{"formula": "Cd3Be2Te5", "sg": "Imm2", "xc": "PET-OMat-S (machine-learned potential)", "frequency of the lowest Γ-point optical mode (negative values denote imaginary frequencies) [cm⁻¹]": 32.69}
{"formula": "LiO2Br", "sg": "P42/ncm", "xc": "HSE06+D3", "computed lowest direct bandgap [eV]": 3.171}
{"formula": "calcium indate", "sg": "R-3m", "xc": "rev-vdW-DF2", "atomic volume [Å^3/atom]": 15.0}
{"formula": "tetragonal CaTiO3", "sg": "I4/mcm", "case": "+1.5% uniaxial strain along [110]", "xc": "r2SCAN+D3(BJ)", "elastic strain energy [meV per atom]": 2.267, "uniaxial normal stress (compression negative) [GPa]": 4.310}
{"formula": "Y3Co7Cu2", "sg": "R-3m", "case": "using the Y3Co7Pt2 cell parameters", "xc": "hybrid DFT (HSE06)", "total magnetic moment per atom [μB/atom]": 0.98}
{"formula": "WIrCoCu", "sg": "F-43m", "xc": "DFT (r2SCAN)", "remark": "doubtful", "total magnetic moment per atom [μB/atom]": 0.30}
{"formula": "CrCo2B4", "sg": "Immm", "xc": "DFT (PBEsol)", "electronic DOS in a window of about ±0.2 eV centered on the Fermi energy [states/eV per atom]": 0.393, "Hill shear modulus [GPa]": 186.8, "Young's modulus (Voigt–Reuss–Hill average) [GPa]": 469.4, "ν (Hill average)": 0.256, "isotropic aggregate V_P [km/s]": 9.174, "polycrystalline shear wave velocity [km/s]": 5.251}
{"formula": "NbMo", "sg": "C2/m", "xc": "DFT (LDA)", "electronic DOS in a window of about ±0.2 eV centered on the Fermi energy [states/eV per atom]": 0.651}
{"formula": "ZnAl2SiN4", "sg": "I-42m", "case": "using the ZnAl2GeN4 cell parameters", "xc": "DFT (PBEsol)", "computed lowest direct bandgap [eV]": 3.409}
{"formula": "YbMn2Ga2", "sg": "I4/mmm", "xc": "MACE-MPA-0 (machine-learned potential)", "remark": "not the ground state", "frequency of the lowest Γ-point optical mode (negative values denote imaginary frequencies) [cm⁻¹]": 64.37}
{"formula": "BaSrCa2Bi2O", "sg": "I4mm", "xc": "MACE-MPA-0+D3(BJ) (machine-learned potential)", "atomic volume [Å^3/atom]": 29.4}
{"formula": "Nb4N3", "sg": "R-3m", "xc": "DFT (r2SCAN)", "formation energy [eV atom⁻¹]": -1.05}
{"formula": "W3MoO12", "sg": "I4mm", "xc": "PBE0", "strong-absorption edge at α = 10 × 10⁴ cm⁻¹ [eV]": 3.274, "reflectance at 589 nm [%]": 17.53, "index of refraction at 589 nm": 2.441, "index of refraction at 193 nm": 2.286, "extinction coefficient k at 193 nm": 1.443}
{"formula": "CaFe2C2", "sg": "I4/mmm", "case": "at 2 GPa", "xc": "PBEsol+DMFT", "maximum dynamically screened moment of a d shell in the paramagnetic state [Bohr magnetons]": 0.177, "max. instantaneous d moment [Bohr magnetons]": 1.681, "quasi-particle mass in units of the bare band mass": 1.271}
{"formula": "Ti8MoWCo6", "sg": "I4/mmm", "case": "using the Ti8MoWRh6 cell parameters", "xc": "DFT (PBEsol)", "computed bandgap [eV]": 0.00}
{"formula": "ScZnGaO4", "sg": "R3m", "case": "under biaxial strain of -1.2% in the (0001) plane", "xc": "DFT (r2SCAN)", "elastic strain energy [meV per atom]": 3.522, "half-trace of the in-plane stress tensor (compression negative) [GPa]": -4.028}
{"formula": "B2 CoFe", "measured": "ordered moment 2.9 μB (for Fe)", "xc": "DFT (LDA)", "electronic DOS in a window of about ±0.2 eV centered on the Fermi energy [states/eV per atom]": 0.998, "⟨v_F⟩ [10⁵ m/s]": 3.082, "near-E_F spin polarization [%]": -67.49, "highest spin moment of any atom [Bohr magnetons]": 2.615}
{"formula": "CuScSeTe", "sg": "R3m", "xc": "DFT (PBEsol)", "formation energy [eV atom⁻¹]": -0.74}
{"formula": "hcp Ru", "sg": "P63/mmc", "case": "-1.6% biaxial strain in the (0001) plane", "measured": "unstrained Ru (P63/mmc): volume 13.55 Å³/atom (diffraction)", "xc": "DFT (LDA)", "atomic volume [Å^3/atom]": 12.7}
{"formula": "Pb2HfNbO6", "sg": "I4mm", "xc": "hybrid DFT (HSE06)", "computed bandgap [eV]": 0.00}
{"formula": "delta′-dititanium nitride", "case": "under biaxial strain of +1.5% in the (110) plane", "xc": "DFT (LDA)", "electronic DOS in a window of about ±0.2 eV centered on the Fermi energy [states/eV per atom]": 0.423}
{"formula": "Zr2S3Se", "sg": "Fmm2", "case": "at 16 GPa", "xc": "GFN1-xTB (tight binding)", "atomic volume [Å^3/atom]": 16.6}
{"formula": "CaMn2O3", "sg": "Immm", "xc": "hybrid DFT (HSE06)", "highest spin moment of any atom [Bohr magnetons]": 4.575}
{"formula": "WRuCu", "sg": "I4mm", "case": "+1% biaxial strain in the (110) plane", "xc": "DFT (PBEsol)", "atomic volume [Å^3/atom]": 13.8}